First-principles data

Ge1 Hf4 In1 N2 [#187]
functional: r2SCAN meta-GGA
volume: 16.0 Å³/atom

Mn3 Nb2 Ru3 Ta1 Ti3 [#35]
functional: SOGGA
volume: 13.9 Å³/atom

Hf2SnS3Te3 [P3m1]
functional: r2SCAN+rVV10
volume: 26.8 Å³/atom

HfZrN2O [I4mm]
functional: MACE-MPA-0 (machine-learned potential)
volume: 17.8 Å³/atom

Lu1 Te1 [#129]
functional: HSE06 hybrid DFT
volume: 27.2 Å³/atom
observed: Lu1 Te1 (Fm-3m): volume = 26.48 Å³/atom (diffraction)

Ag3 Ba2 Li1 Y2 [#107], uniaxial strain ∥ [001]: -0.5%
functional: HISS
volume: 29.8 Å³/atom

Nb1 O6 Pb2 Y1 [#12]
functional: GGA-PBEsol
volume: 14.2 Å³/atom

Cu2 Ga1 Ir1 [#123]
functional: r2SCAN-L
volume: 13.1 Å³/atom

SrZnSb [P63/mmc]
functional: PET-OMAD-S (machine-learned potential)
volume: 27.0 Å³/atom

Ag1 Al2 Pt2 Ru1 [#115]
functional: optB86b-vdW
volume: 17.6 Å³/atom

Al1 Mg2 Zn3 [#166], +0.8% biaxial strain parallel to (0001)
functional: PET-OMAD-S (machine-learned potential)
volume: 16.7 Å³/atom

C40 VSi2 [P6222]
functional: AM05
volume: 12.4 Å³/atom
observed: volume = 12.82 Å³/atom (diffraction)